{"compound": "LiCa3Ni", "space_group": "Pnma, #62", "system": "(102) slab, treated as non-magnetic", "method": "r²SCAN", "workfunction [eV]": 2.7}
{"compound": "WRu4Ga3", "space_group": "Im-3m, #229", "method": "r²SCAN", "magnetization M [μ_B/atom]": 0.0}
{"compound": "ScAsS", "space_group": "P4/nmm, #129", "system": "(001) slab", "method": "r2SCAN+rVV10", "E_surf [J/m^2]": 0.8}
{"compound": "Sc2Ir6B", "space_group": "Fm-3m, #225", "method": "r²SCAN", "ΔHf [eV atom⁻¹]": -0.8}
{"compound": "RbGe", "space_group": "I41/acd, #142", "method": "r²SCAN", "volume per atom [A^3/atom]": 35, "experiment": "RbGe (P-43n): volume 35.92 Å³/atom (296 K, diffraction)"}
{"compound": "Al2PbTe", "space_group": "I-42d, #122", "system": "(001) slab", "method": "r2SCAN+rVV10", "E_surf [J/m^2]": 0.6}
{"compound": "BiSb", "space_group": "R3m, #160", "method": "HSE", "remark": "without spin-orbit coupling", "calculated electronic band gap [eV]": 0.1}
{"compound": "Ca3SnSe4", "space_group": "P4/mmm, #123", "method": "HSE", "calculated electronic band gap [eV]": 0.7}
{"compound": "NaAu3O4", "space_group": "P21/c, #14", "method": "r²SCAN", "compression modulus [GPa]": 84}
{"compound": "YPt7Al2", "space_group": "I4/mmm, #139", "method": "r2SCAN+rVV10", "ρ [g/cm³]": 15.24, "energy relative to the most stable decomposition products [meV/atom]": 67, "E_coh [eV atom⁻¹]": 6.32, "density of states at the Fermi level [per eV per atom]": 0.28}
{"compound": "NbAs2", "space_group": "C2/m, #12", "system": "(10-1) slab", "method": "r²SCAN", "workfunction [eV]": 5.1}
{"compound": "CuGaSeS", "space_group": "I212121, #24", "method": "Boltzmann equation in r2SCAN+rVV10", "wave-like tunneling fraction of the lattice thermal conductivity at 300 K from r2SCAN with van der Waals corrections [%]": 1.49, "max/min LTC anisotropy at 300 K (DFT-r2SCAN + BTE)": 1.10, "lattice thermal conductivity along the least conductive direction at 300 K (BTE, r2SCAN) [W/mK]": 7.28, "mode-averaged phonon linewidth normalized by frequency at 300 K in r2SCAN with van der Waals corrections [%]": 2.0, "κl,avg (300 K, phonon BTE, r2SCAN) [W/mK]": 7.68}
{"compound": "Y4Ga2O", "space_group": "P21/m", "system": "(120) surface", "method": "r²SCAN", "E_surf [J/m^2]": 1.1}
{"compound": "SrZnCl4", "space_group": "I41/a, #88", "system": "(001) slab", "method": "r²SCAN", "ionization energy [eV]": 7.9}
{"compound": "Mg2HgS3", "space_group": "Cmc21, #36", "method": "r2SCAN+rVV10", "wavenumber of the lowest optical phonon at the Γ point [1/cm]": 36, "highest phonon frequency at Γ with the non-analytical term correction [1/cm]": 409}
{"compound": "Zn2AlO2N", "space_group": "Cmc21, #36", "method": "HSEsol", "ΔHf [eV atom⁻¹]": -1.7}
{"compound": "YScV2O8", "space_group": "I-4m2", "method": "Boltzmann equation in r2SCAN+U", "proportion of κ_lat due to intermode phonon tunnelling at 300 K (Boltzmann transport, r²SCAN+U) [%]": 24.00, "ratio of κph along the most conductive direction to that along the least conductive (300 K, Boltzmann equation, r²SCAN+U)": 1.18, "κ_lat along the lowest-conductivity axis (T = 300 K, BTE, r²SCAN+U) [W/mK]": 2.69, "average phonon linewidth-to-frequency ratio at 300 K from the Boltzmann transport equation with r2SCAN+U [%]": 5.00, "κl,avg at T = 300 K from r²SCAN+U [W/mK]": 2.85}
{"compound": "Heusler Co2TiGa", "method": "r²SCAN", "volume per atom [A^3/atom]": 12, "experiment": "volume 12.47 Å³/atom (diffraction)"}
{"compound": "A15 Nb3Rh", "method": "r²SCAN", "compression modulus [GPa]": 214}
{"compound": "ScGaO3", "space_group": "Pnma", "method": "r2SCAN's bands fitted to HSE06's (with spin-orbit coupling)", "HSE06+SOC band gap of the bands used [eV]": 6.22}
{"compound": "HgAuTeF", "space_group": "P21/m", "system": "(101) surface", "method": "r²SCAN", "ionization energy [eV]": 5.8}
{"compound": "monoclinic SrNb2O6", "system": "(101) slab", "method": "r²SCAN", "E_surf [J/m^2]": 1.0}
{"compound": "Sc2ZrN3", "space_group": "Immm, #71", "system": "wavelength: 633, thickness: 10", "method": "PBEsol, for the best-conducting or the mean polarisation", "Epl of the lowest plasmon mode (best-conducting or average polarization) [eV]": 1.89}
{"compound": "MoTeSe", "space_group": "P-3m1", "method": "AMSET without the carriers' screening of phonons (r2SCAN's bands fitted to HSE06's, with spin-orbit coupling)", "μn at 900 K from AMSET [cm²/(V s)]": 47, "AMSET power factor at 900 K and optimal electron doping [μW/(cm K²)]": 71.7, "thermoelectric power from AMSET for 10¹⁹ electrons/cm³ at 900 K [uV/K]": -554, "zT_max (n-type, 900 K, assumed κ_lat)": 2.85, "electron mobility μe at 900 K along the second-highest-mobility axis (AMSET) [cm²/(V s)]": 50, "polar optical phonon scattering rate of electrons in the pure crystal at 900 K [per ps]": 23.3}